Simulation summary

orthorhombic YTiNbO6 in Pna2_1, no. 33 was studied in r2SCAN+U, where its enthalpy of formation equals -3.47 eV per atom.

Within r2SCAN, orthorhombic Ca2Pt2Pb in Fdd2, no. 43 is found to have an enthalpy of formation of -0.84 eV per atom.

Within r2SCAN, tetragonal LiLa2Ni4Ge3 in P-4m2, no. 115 is found to have an enthalpy of formation of -0.60 eV per atom.

monoclinic Sr7Al12WO24Se2 in Cm, no. 8 was studied in HSEsol, where its enthalpy of formation equals -2.96 eV per atom.

BaCa2In6O12 in P-6 was studied in r2SCAN, where its enthalpy of formation equals -2.24 eV per atom.

tetragonal AgCuHgSiS4 in I-4, no. 82 was studied in r2SCAN, where its enthalpy of formation equals -0.45 eV per atom.

Within r2SCAN, monoclinic Ho5Rh2O12 in C2/m, no. 12 is found to have an enthalpy of formation of -2.92 eV per atom.

Within r2SCAN+rVV10, tetragonal Ba8As5Cl in I-4, no. 82 is found to have an enthalpy of formation of -1.58 eV per atom.

tetragonal Ga4SnSb2Se in I-42m, no. 121 was studied in r2SCAN, where its enthalpy of formation equals -0.25 eV per atom.

rhombohedral Ba3Y4O9 in R32, no. 155 was studied in r2SCAN, where its enthalpy of formation equals -3.46 eV per atom.

hexagonal PdBi in P6_3/mmc, no. 194 was studied in r2SCAN, where its enthalpy of formation equals -0.30 eV per atom.

Within r2SCAN, RhAl2 in Fd-3m is found to have an enthalpy of formation of -0.85 eV per atom.

Within r2SCAN, orthorhombic Ag5In2 in Cccm, no. 66 is found to have an enthalpy of formation of -0.03 eV per atom.

Within r2SCAN, Sr23YZr4O32 in Cmmm is found to have an enthalpy of formation of -3.15 eV per atom.

monoclinic FeGa7Al24N32 in Cm, no. 8 was studied in r2SCANh, where its enthalpy of formation equals -1.39 eV per atom.

Within r2SCAN, rhombohedral Ge3Te4 in R-3m, no. 166 is found to have an enthalpy of formation of -0.01 eV per atom.

Within HSE06, triclinic K2SrTh2Mo6O24 in P-1, no. 2 is found to have an enthalpy of formation of -2.43 eV per atom.

Within PBEsol, VNi47Ge16 in I4/mmm is found to have an enthalpy of formation of -0.34 eV per atom.

La2Zn17 in R-3m was studied in r2SCAN, where its enthalpy of formation equals -0.30 eV per atom. Experimentally, it has a formation enthalpy of -0.258 eV per atom (give or take 0.036, at 298 K, by solution calorimetry in tin).

K5ScO4 in Pmmn was studied in r2SCAN, where its enthalpy of formation equals -1.93 eV per atom.

Within r2SCAN, cubic FeNi12Ge3 in Im-3m, no. 229 is found to have an enthalpy of formation of -0.19 eV per atom.

trigonal La7Ti8MoSb8O48 in P312, no. 149 was studied in r2SCANh, where its enthalpy of formation equals -2.77 eV per atom.

Within r2SCAN, orthorhombic yttrium scandate (YScO3) in Ibca, no. 73 is found to have an enthalpy of formation of -3.83 eV per atom.

orthorhombic TaV2O in Cmcm, no. 63 (ISPIN = 1) was studied in r2SCAN, where its enthalpy of formation equals -0.65 eV per atom.

triclinic AuSb15Si16Te48 in P1, no. 1 was studied in r2SCAN+rVV10, where its enthalpy of formation equals -0.13 eV per atom.

orthorhombic Ta9Nb18CuB36 in Imm2, no. 44 (ISPIN = 1) was studied in r2SCAN, where its enthalpy of formation equals -0.70 eV per atom.

Within r2SCAN, hexagonal Zr2GaO in P6_3/mmc, no. 194 is found to have an enthalpy of formation of -1.56 eV per atom.

monoclinic Sr15Cu8PdO24 in C2, no. 5 was studied in r2SCAN+U, where its enthalpy of formation equals -2.23 eV per atom.

Ca2Cu3 in Cmcm was studied in r2SCAN, where its enthalpy of formation equals -0.08 eV per atom.

Within r2SCAN, orthorhombic Sr3CrN4 in Pbca, no. 61 is found to have an enthalpy of formation of -1.08 eV per atom.

cubic Ni5S8 in F-43m, no. 216 was studied in PBEsol, where its enthalpy of formation equals -0.39 eV per atom.

Within r2SCAN+rVV10, tetragonal Hf2VTe2 in I4/mmm, no. 139 is found to have an enthalpy of formation of -0.61 eV per atom.